Simulation summary

r2SCAN run on Pt-Ga compound Pt3Ga (space group Cmcm, no. 63) finished: average volume per atom = 15.1 Å^3/atom [experiment: Pt3Ga (P4/mbm): volume 14.76 Å³/atom (diffraction)]
r2SCAN run on H2·H2O (space group P41212) finished: calculated density = 0.92 g/cc, energy above the convex hull of competing phases = 9 meV per atom, cohesive energy of the solid = 3.05 eV/atom
r2SCAN run on TiPb2SiO6 (space group Pmn21, no. 31) finished: enthalpy of formation = -2.38 eV/atom
r2SCAN run on silver bismuth chloride (Ag3BiCl6) (space group R-3, no. 148) finished: ε_elec from r2SCAN = 4.43
HSE06 run on cesium monoantimonide (CsSb) (space group P21/c, no. 14) finished: calculated electronic band gap = 1.11 eV [experiment: CsSb (P212121): band gap 0.8 eV]
r2SCAN run on hexagonal sodium bismuthide (space group P63/mmc, no. 194) finished: average volume per atom = 30.7 Å^3/atom
PBE run on potassium sodium thorium fluoride (KNaThF6) (space group P-3, no. 147) finished: calculated density = 4.79 g/cc, energy above the convex hull of competing phases = -6 meV per atom, cohesive energy of the solid = 5.27 eV/atom [experiment: density 4.987 g/cm³ (X-ray density, X-ray diffraction)]
r2SCAN run on MnOsF6 (space group P-1) finished: calculated density = 5.58 g/cc, energy above the convex hull of competing phases = 28 meV per atom, cohesive energy of the solid = 4.34 eV/atom
PBE run on Tm-Ni-Be compound TmNi2Be3 (space group P6/mmm, no. 191) finished: average volume per atom = 12.1 Å^3/atom
r2SCAN+rVV10 run on potassium ruthenium oxide (KRuO3) (space group Pm-3m, no. 221) finished: calculated density = 5.39 g/cc, energy above the convex hull of competing phases = 28 meV per atom, cohesive energy of the solid = 4.65 eV/atom
r2SCAN run on titanium iron antimonide (Ti5FeSb2) (space group I4/mcm, no. 140) finished: average volume per atom = 17.4 Å^3/atom [experiment: volume 17.76 Å³/atom (diffraction)]
r2SCANh run on cesium hafnium oxide (Cs2Hf6O13) (space group C2/m, no. 12) finished: calculated minimum direct band gap = 6.21 eV, calculated density = 7.69 g/cc
r2SCAN+rVV10 run on lithium manganese oxide (Li2MnO2) (space group P1, no. 1) finished: calculated electronic band gap = 1.19 eV
HSEsol run on barium aluminum sulfide (Ba2Al6S11) (space group P1, no. 1) finished: calculated minimum direct band gap = 3.32 eV, calculated density = 3.07 g/cc, energy above the convex hull of competing phases = 73 meV per atom
PBE run on Nb2NTe2 (space group R-3m) finished: magnetic moment per atom = 0.00 Bohr magnetons per atom
HSE06 run on cesium hexafluorozirconate (Cs2ZrF6) (space group P-3m1, no. 164) finished: magnetic moment per atom = 0.00 Bohr magnetons per atom
r2SCAN run on ilmenite iron(II) titanate finished: bulk modulus = 200 GPa [experiment: bulk modulus 170 GPa (ilmenite, refined with K' = 8)]
r2SCAN run on OsI2F4 (space group C2/m) finished: enthalpy of formation = -1.29 eV/atom
r2SCAN+rVV10 run on Cs4PtCO3 (space group Cm) finished: average volume per atom = 25.7 Å^3/atom
r2SCAN+U run on monoclinic double perovskite CrSr2SbO6 (space group C2/m, no. 12) finished: magnetic moment per atom = 0.00 Bohr magnetons per atom
GW (G₀W₀@r2SCAN) run on beryllium carbonate (BeCO3) (space group I-4, no. 82), start: r²SCAN finished: calculated electronic band gap = 9.99 eV
r2SCAN run on lithium tantalum sulfide (Li3TaS4) (space group Pmn21, no. 31) finished: enthalpy of formation = -1.31 eV/atom
r2SCAN+rVV10 run on Bi2Hg3S2Cl8 (space group C2/m) finished: calculated density = 5.71 g/cc, energy above the convex hull of competing phases = -23 meV per atom, cohesive energy of the solid = 2.53 eV/atom [experiment: Bi2Hg3S2Cl8 (monoclinic): density 5.744 g/cm³ (calculated from X-ray cell)]
r2SCAN run on Zn2NBr (space group Pna21, no. 33) finished: average volume per atom = 18.0 Å^3/atom
r2SCAN run on Fe5B (space group Cmcm) finished: average volume per atom = 10.5 Å^3/atom
HSE06 run on rubidium lead gold oxide (RbPb2AuO4) (space group P4mm, no. 99) finished: average volume per atom = 27.5 Å^3/atom
PBE run on Cs2NiO2 (space group I4/mmm) finished: average volume per atom = 27.5 Å^3/atom
r2SCAN run on magnesium nickel oxide (MgNi3O4) (space group Pm-3m, no. 221) finished: calculated density = 6.06 g/cc, energy above the convex hull of competing phases = -11 meV per atom, cohesive energy of the solid = 5.01 eV/atom
r2SCAN run on potassium thallium ruthenium fluoride (KTlRuF6) (space group I-4m2, no. 119) finished: enthalpy of formation = -2.31 eV/atom
r2SCAN run on gadolinium fluorosulfide (GdSF) (space group P4/nmm, no. 129) finished: largest local moment = 6.92 μ_B, μ_0M_s = 0.00 T, FM stabilisation energy against the most favourable competing order = -1 meV per magnetic atom
r2SCAN+rVV10 run on RbFeBr3 (space group P63/mmc) finished: calculated density = 4.35 g/cc, cohesive energy of the solid = 3.29 eV/atom
HSEsol run on RbTl4F5 (space group I4/mmm) finished: calculated electronic band gap = 3.57 eV